First-principles data

Task: estimate the DFT-HSE06 result for SnSiGe5C in Pm.
Answer: mean atomic volume 21 Å³/atom

Q: What does DFT-HSE06 give for FeSi-type PtAl?
A: The formation energy is -1.2 eV/atom.
Experimentally, it has a formation enthalpy of -47.95 kcal/mol (298 K).

Q: What does r2SCAN+rVV10 give for ZrW2S5Se in Cm (+0.75% biaxial strain in the (001) plane)?
A: The elastic strain energy is 0.857 meV per atom and the mean biaxial stress (tension positive) is 0.894 GPa.

Task: estimate the DFT (LDA) result for NbNS in P21/c, monoclinic.
Answer: mean atomic volume 13 Å³/atom

Q: What does r2SCAN+D3(BJ)-ATM give for 8H-SiC (uniaxial strain ∥ [1-100]: -1.5%)?
A: The softest optical mode frequency at q = 0 (negative if unstable) is 114.0 cm-1, the mean electronic dielectric constant ε∞ is 6.554 and the mean long-wavelength refractive index is 2.560.
Experimentally, unstrained SiC (phase not stated) has an electronic permittivity of 6.5 and a refractive index of 2.68 (average).

Task: estimate the DFT-r2SCAN result for Y2SH4 in R-3m, rhombohedral.
Answer: hole effective mass (harmonic mean over directions) 0.143 m_e

Task: estimate the DFT-HSE06 result for Zr3MnO in Pm-3m, cubic (uniaxial strain ∥ [110]: -2%).
Answer: softest optical mode frequency at q = 0 (negative if unstable) 154.8 cm-1

Task: estimate the DFT-HSE06 result for rhombohedral Al4C3 in R-3m, rhombohedral (uniaxial strain ∥ [1-100]: -3%).
Answer: theoretical lowest direct bandgap 2.816 eV

Task: estimate the DFT-r2SCAN result for chalcopyrite AgAlTe2 ((110) in-plane biaxial strain of +1.6%, no out-of-plane cell relaxation).
Answer: softest optical mode frequency at q = 0 (negative if unstable) 34.10 cm-1, mean electronic dielectric constant ε∞ 7.572 and mean long-wavelength refractive index 2.752

Q: What does DFT-HSE06 give for scheelite-type CaMoO4?
A: The theoretical band gap is 4.9 eV.
Experimentally, CaMoO4 (I41/a) has a band gap of 4.76 eV (single crystal, optical absorption edge).

Task: estimate the r2SCAN0 result for Mg2Cd3SSe4 in R3m, rhombohedral (+0.75% (0001) biaxial strain).
Answer: theoretical lowest direct bandgap 2.978 eV

Q: What does PET-OMat-S (machine-learned potential) give for Sc2Au2SnGe in P-4m2, tetragonal?
A: The mean atomic volume is 22 Å³/atom.

Task: estimate the PET-OMAD-S (machine-learned potential) result for LiTiIrSn in F-43m.
Answer: softest optical mode frequency at q = 0 (negative if unstable) 162.3 cm-1

Q: What does DFT (LDA) give for BAl4As4Sb in Imm2?
A: The electron effective mass is 0.35 m_e.

Task: estimate the DFT-PBEsol result for Na2ScPS4 in P2/m, monoclinic.
Answer: hole effective mass (harmonic mean over directions) 0.358 m_e, Hill-averaged shear modulus GH 37.73 GPa, Young's modulus E in the Hill approximation 92.68 GPa, Poisson's ratio νH in the Hill approximation 0.228 and vL (polycrystal) 6.254 km s⁻¹

Task: estimate the DFT-r2SCAN result for YScZr in I4mm, tetragonal.
Answer: formation energy 0.1 eV/atom

Task: estimate the DFT-HSE06 result for CaMnSi2O6 in R-3, rhombohedral (uniaxial strain ∥ [11-20]: -2%).
Answer: softest optical mode frequency at q = 0 (negative if unstable) 134.3 cm-1

Q: What does DFT (LDA) give for Al4PAs2Sb in P-4m2, tetragonal (remark: doubtful)?
A: The hole effective mass (harmonic mean over directions) is 0.254 m_e.

Q: What does DFT-r2SCAN give for YGa in Cmcm?
A: The density is 5.509 g/cc, the ⟨dNN⟩ is 2.827 Å, the lattice parameter a is 4.339 Å, the b lattice parameter is 10.85 Å, the lattice parameter c is 4.065 Å and the average distance from the Ga site to its 2 nearest neighbors is 2.601 Å.
Measurements on it find a = 4.302, b = 10.86, c = 4.073 Å (diffraction, on the paper's own axes).

Q: What does DFT-PBEsol give for Y2SbTe in R-3m, rhombohedral?
A: The bulk modulus B is 66 GPa.

Task: estimate the DFT-r2SCAN result for La2TaNbSe8 in C2, monoclinic.
Answer: softest optical mode frequency at q = 0 (negative if unstable) 48.81 cm-1

Q: What does DFT-HSE06 give for alpha-GeTe in R3m (+1.5% shear strain between [0001] and [1-100])?
A: The ⟨dNN⟩ is 2.809 Å, the shortest Ge–neighbor distance in the first coordination shell is 2.809 Å and the maximum distance from Ge to its first-shell neighbors is 3.309 Å.

Q: What does DFT-r2SCAN give for Ti2VSi3 in Amm2 (-0.8% biaxial strain in the (100) plane)?
A: The lattice parameter a is 3.590 Å, the b lattice parameter is 3.714 Å, the lattice parameter c is 12.36 Å, the density is 4.652 g/cc, the ⟨dNN⟩ is 2.587 Å and the shortest Ti–neighbor distance in the first coordination shell is 2.583 Å.

Task: estimate the PET-OMat-S (machine-learned potential) result for Ag2ZnSiS4 in I-4 (-0.8% uniaxial strain along [110]).
Answer: softest optical mode frequency at q = 0 (negative if unstable) 33.26 cm-1